DFT results

Experimentally, GaP0.5As0.5 (alloy, F-43m) has a smallest direct gap of 2.04 eV (polycrystal, 1e+17 carriers per cm³, 300 K, electroreflectance). At the HSE06@PBE level, the (11-20) surface of CuPt-ordered Ga2PAs (R3m) (7.8 Å film) shows a theoretical smallest direct gap of 2.315 eV.
At the PW91 level, the (100) surface of CoNiGeSi (P21) (4.5 Å film) shows a density of states within about 0.2 eV of the Fermi level of 0.621 states/eV per atom.
At the DFT-PBEsol level, Be3La2AsP3 (P-6m2) (remark: doubtful: it includes the strain energy of another functional's geometry) shows a formation energy of -0.55 eV per atom.
According to DFT-PBE, a (110) slab of TaIrSi₂ (Pmn2₁) (10.0 Å slab) has a theoretical band gap of 0.00 eV.
According to DFT (LDA), In3Ga3Al2N8 (Pm) (remark: doubtful: it includes the strain energy of another functional's geometry) has an energy of mixing from Ga3AlN4 and In3AlN4 in the Pmc21 structure of 17.28 meV/atom.
According to PET-OMat-S (machine-learned potential), the (110) surface of ZrCrRu2 (P4/mmm) (8.9 Å film) has a surface energy of 1.78 J/m².
At the PET-OMat-S (machine-learned potential) level, HfTi₃Si₂Ge₂ (Fmmm) shows a formation energy of -0.47 eV per atom.
According to SCAN, a neutral Si vacancy (site 3 of 6) in SiGe (P3m1) (36-atom cell, Si-rich) (remark: doubtful: it includes the strain energy of another functional's geometry) has a formation energy of 3.08 eV.
According to HSEsol, a freestanding sheet of InGaS₂ (P-3m1) (2 monolayers) has a theoretical band gap of 2.41 eV.
At the SevenNet-0 (machine-learned potential) level, Hf₂Zr₂Si₃GeO₁₆ (P-4m2) shows a shear modulus (Hill average) of 89.62 GPa, a Young's modulus (Hill average) of 234.4 GPa, a highest zone-centre vibration of the computed cell of 998.8 cm⁻¹ and an energy of mixing from HfZrSi2O8 and HfZrGe2O8 in the I-4m2 structure of 4.490 meV/atom.
At the PBE+D3(BJ) level, a sheet of HfSeTe (P3m1) (4 layers) shows a density of states within about 0.2 eV of the Fermi level of 0.220 states/eV per atom.
According to DFT (LDA), Zn₃S₂Se (Imm2) has a formation energy of -0.83 eV per atom.
According to PBE+D3(BJ), a sheet of SnHgSe2 (Cm) (3 layers) has a cleavage energy of 0.51 J/m².
At the DFT (LDA) level, a (110) slab of gamma''-iron mononitride (10.3 Å slab) (remark: doubtful) shows a surface energy of 2.02 J/m².
At the PBE+D4 level, a (110) slab of Li₄BaN₂ (I4₁/amd) (6.8 Å slab) (remark: doubtful: it includes the strain energy of another functional's geometry) shows a surface energy of 1.28 J/m².
Experimentally, bulk KLaTiO4 (P4/nmm) has a band gap of 4.09 eV (powder). According to DFT (LDA), a (100) slab of KLaTiO₄ (P4/nmm) (7.6 Å slab) has a theoretical smallest direct gap of 2.912 eV.
At the DFT (LDA) level, Hf2MoWO10 (Cm) shows a formation energy of -2.96 eV per atom.
According to DFT (r2SCAN), the (11-20) surface of Al4C2Si (R-3m) (3.6 Å film) has an electron affinity of 3.61 eV.
At the DFT-PBE level, a (11-20) slab of Cd₂PCl (P3m1) (8.6 Å slab) shows a surface energy of 0.21 J/m².
In the lab, bulk SrO (NaCl structure, Fm-3m) shows a smallest direct gap of 5.79 eV (2 K, at X). According to HSE06@PBE, a (001) slab of rocksalt strontia (15.4 Å slab) has a theoretical smallest direct gap of 3.842 eV.
In experiments on InGaO3 (β-Ga2O3 type, C2/m), the band gap is 3.3 eV (approximate). At the HSE06@PBE level, InGaO₃ (R3c) shows a theoretical band gap of 3.29 eV.
According to DFT (LDA), a (100) slab of Ag₅Cl₃Br₂ (Immm) (5.9 Å slab) has a theoretical smallest direct gap of 0.419 eV.
At the DFT-PBE level, YFe₂B₂ (I4/mmm) shows a volume of 12.3 Å³ per atom.
According to optB88-vdW, a neutral Si vacancy (V_Si) (next to 4 Hf and 4 Si) in C49 hafnium disilicide (in the hafnium-rich limit, using a cell of 30 atoms) (remark: doubtful: it includes the strain energy of another functional's geometry) has a formation energy of 0.54 eV.